Calculated properties

PET-MAD-S 1.6 (machine-learned potential) gives cubic strontium dichloride (+1% biaxial strain in the (110) plane) a strain energy of 0.989 meV per atom and an average in-plane stress (σxx + σyy)/2 (tensile > 0) of 0.546 GPa.

DFT (r2SCAN) predicts that face-centered cubic gold (+1% biaxial strain in the (001) plane) (remark: doubtful) has a strain energy of -0.585 meV per atom.

DFT (PBE) gives TiMoGe2 (P4mm) a ΔHf of -0.29 eV/atom.

DFT (PBEsol) predicts that SnPtO₂ (R-3m, rhombohedral) has a N(E) within ~0.2 eV of EF of 0.384 states/eV per atom, a Hill-averaged shear modulus GH of 23.88 GPa, a Hill Young's modulus EH of 67.45 GPa, a C11 of 137.3 GPa, a C12 of 92.20 GPa and a C13 of 134.3 GPa.

DFT (PBEsol) gives Zr₂HfC₃ (I4/mmm, tetragonal) (on the lattice of HfTa2C3) a N(E) within ~0.2 eV of EF of 0.130 states/eV per atom, an unscreened plasma frequency along c of 3.404 eV, a direction-averaged ρλ of 27.48 10⁻¹⁶ Ω m², an in-plane ρλ product of 27.45 10⁻¹⁶ Ω m² and a product of resistivity and electron mean free path along the c direction of 27.54 10⁻¹⁶ Ω m².

DFT-LDA predicts that Ru₂SrP₂ (I4/mmm, tetragonal) has a N(E) within ~0.2 eV of EF of 0.323 states/eV per atom.

PBE+SOC predicts that ruthenium monoaluminide (RuAl) (P-6m2, hexagonal) has a N(E) within ~0.2 eV of EF of 0.550 states/eV per atom and an average electron speed at the Fermi level of 5.981 10⁵ m/s.

SevenNet-0 (machine-learned potential) gives silver(I) nitrate (AgNO₃) (R-3c, rhombohedral) an atomic volume of 13.8 Å³ per atom. When AgNO3 (Pbca) is measured, the volume is 12.97 Å³/atom (diffraction).

PET-OMat-S+D3(BJ) (machine-learned potential) predicts that 2H-tin(IV) sulfide (P-3m1, trigonal) (+1% biaxial strain in the (0001) plane, other dimensions held) (remark: without LO-TO splitting) has a highest Γ-point phonon frequency of 328 cm-1. When unstrained SnS2 (P-3m1) is measured, the highest zone-centre phonon is 339 cm⁻¹ (single crystal, room-temperature far-infrared reflectivity).

PET-MAD-S 1.6 (machine-learned potential) predicts that Al₂PtTi (P3m1, trigonal) has a ΔHf of -0.44 eV/atom.

DFT (PBEsol) gives rorisite (CaFCl) (P4/nmm) (+3% biaxial strain in the (001) plane) a lowest zone-centre optic mode frequency (negative when imaginary) of 117.1 cm-1, a Tr(κL)/3 at 300 K of 2.272 W/(m K), a 300 K lattice thermal conductivity (LTC) transverse to the c axis of 2.542 W/(m K), a c-axis κ_lat at 300 K of 1.731 W/(m K) and a direction-averaged lattice contribution to the thermal conductivity at 300 K with every element isotopically pure of 2.285 W/(m K).

DFT (PBEsol) gives diamond (carbon) (at 3 GPa) a theoretical energy band gap of 4.04 eV. When C (diamond, Fd-3m) at ambient pressure is measured, the band gap is 5.45 eV.

GW (G0W0 from PBE) gives AlBN₂ (R3m, rhombohedral) (-3% biaxial strain in the (11-20) plane) a theoretical lowest direct band-gap energy E_dir of 5.479 eV.

DFT (PBEsol) gives ScAl3N4 (P3m1) a lowest zone-centre optic mode frequency (negative when imaginary) of 119.6 cm-1, a Tr(κL)/3 at 300 K of 91.51 W/(m K), a 300 K lattice thermal conductivity (LTC) transverse to the c axis of 115.6 W/(m K), a c-axis κ_lat at 300 K of 43.25 W/(m K) and a direction-averaged lattice contribution to the thermal conductivity at 300 K with every element isotopically pure of 91.58 W/(m K).

PET-OMAD-S (machine-learned potential) gives MoTi (Pm-3m, cubic) a Hill-averaged shear modulus GH of 17.51 GPa, a Hill Young's modulus EH of 50.70 GPa, a C11 of 211.4 GPa, a C12 of 135.7 GPa, a C44 of 9.84 GPa and a ν (Hill average) of 0.448.

DFT (PBEsol) gives Cu₂TaTi (P-6m2, hexagonal) (remark: doubtful) an average electron speed at the Fermi level of 2.611 10⁵ m/s.